First-principles data

SrOsF6 (R-3) / GGA-PBEsol / energy of formation: -2.48 eV/atom
Sr2MnMoO6 (I4/m) / vdW-DF-cx (remark: doubtful: it includes the strain energy of another functional's geometry) / energy of formation: -2.67 eV/atom
SrNi2Si2 (I4/mmm) / DFT-LDA / density of states within about 0.2 eV of the Fermi level: 0.587 states/eV per atom
Cs2UO2Cl4 (C2/m), +4.5% biaxial strain in the (010) plane, other dimensions held / GGA-PBEsol (remark: without LO-TO splitting) / top optical phonon: 885 cm-1; vs measured: unstrained Cs2UO2Cl4 (C2/m): highest zone-centre phonon 922 cm⁻¹ (infrared spectroscopy)
Mn2CrS6 (C2/m) / rev-vdW-DF2 / mean distance from the S site to its 3 nearest neighbours: 2.333 Å
Fr2KScCl6 (Fm-3m) / PET-MAD-S 1.6 (machine-learned potential) / lowest optical phonon at the zone centre (negative if imaginary): 30.68 cm⁻¹
Ta2Cu (Fmmm), on the lattice of Ta2Au / vdW-DF-cx / density of states within about 0.2 eV of the Fermi level: 0.729 states/eV per atom / mean Fermi velocity: 4.741 10⁵ m/s
Ti6InBi (Pm-3) / v2-sregTM / density of states within about 0.2 eV of the Fermi level: 1.638 states/eV per atom
Sn2Zn3Se2Te3 (C2/m) / PET-OMAD-S (machine-learned potential) / lowest optical phonon at the zone centre (negative if imaginary): -62.33 cm⁻¹
HgSnS (Cmcm), at 2 GPa / HSE / density of states within about 0.2 eV of the Fermi level: 0.082 states/eV per atom
Mg2SnSiN4 (I-4), -4.5% (001) biaxial strain, out-of-plane dimension fixed / GGA-PBEsol / lowest optical phonon at the zone centre (negative if imaginary): 215.6 cm⁻¹ / mean electronic relative permittivity: 5.059 / long-wavelength refractive index (mean over directions): 2.249 / birefringence (extraordinary less ordinary index): 0.082
Ti2VMoC4 (C2/m) / PET-OMat-S (machine-learned potential) (remark: without LO-TO splitting) / top optical phonon: 721 cm-1
CsTlAg2Br4 (I222) / GGA-PBEsol / lowest optical phonon at the zone centre (negative if imaginary): 21.63 cm⁻¹ / mean electronic relative permittivity: 4.162 / long-wavelength refractive index (mean over directions): 2.040
trigonal BaSi2 (P-3m1), biaxially strained by +0.75% in the (11-20) plane / N12-SX / density of states within about 0.2 eV of the Fermi level: 0.213 states/eV per atom / mean Fermi velocity: 6.801 10⁵ m/s
Ti6MoFe (I4/mmm), +2.25% uniaxial strain along [001] / TPSS / calculated band gap: 0.00 eV
Zn7S3Te4 (R3m) / Stillinger-Weber (force field) / bulk modulus: 92 GPa
SrBi2S4 (R-3m) / B1WC / calculated smallest direct gap: 1.859 eV
CaCdOS (P6_3mc) / GGA-PBEsol / lowest optical phonon at the zone centre (negative if imaginary): 48.83 cm⁻¹
PdIr6Sn4 (P3m1) / GGA-PBEsol / energy of formation: 0.01 eV/atom
MnNbZn4 (F-43m) / PET-OMat-S (machine-learned potential) / bulk modulus: 99 GPa
TiNbNi2Zn2 (P-3m1) / GGA-PBEsol / density of states within about 0.2 eV of the Fermi level: 0.458 states/eV per atom
Na4C4P3N (Amm2) / r²SCAN / hole mass (harmonic mean over directions): 2.268 m_e / energy relative to the Fmm2 order: -2.869 meV/atom
Na2ZnSiSe4 (I-4), under 2 GPa pressure / GGA-PBEsol / volume: 23.3 Å³/atom
HfZrS4 (P-3m1) / HISS+SOC / mean electron mass: 0.76 m_e
SrC2-II / PET-OMat-S (machine-learned potential) / bulk modulus: 44 GPa
scheelite LuVO4, biaxially strained by +0.8% in the (001) plane / PET-OMAD-S+D3(BJ) (machine-learned potential) / energy relative to the unstrained cell: 1.030 meV/atom / mean in-plane stress, positive in tension: 1.741 GPa
orthorhombic TiPd martensite, ε_[001] = -1%, uniaxial / rev-vdW-DF2 / density of states within about 0.2 eV of the Fermi level: 1.192 states/eV per atom / mean Fermi velocity: 2.950 10⁵ m/s
Hg4Zn2Se5Te (P3m1) / r²SCAN (remark: doubtful) / lattice constant c: 21.35 Å
HfZrGa2 (C2), biaxially strained by -3% in the (100) plane / r²SCAN / longest distance from Hf to its first shell of neighbours: 2.995 Å / strain normal to the (100) plane: 1.727 %
KLaTi2O6 (Amm2) / SCAN (remark: doubtful) / hole mass (harmonic mean over directions): 1.214 m_e
Ba2Ag2HfSe4S (Cm) / TASK / hole mass (harmonic mean over directions): 0.450 m_e
GaAl3P2As2 (Cmm2) / HSE / density: 3.480 g/cm³ / mean distance to the nearest neighbour: 2.398 Å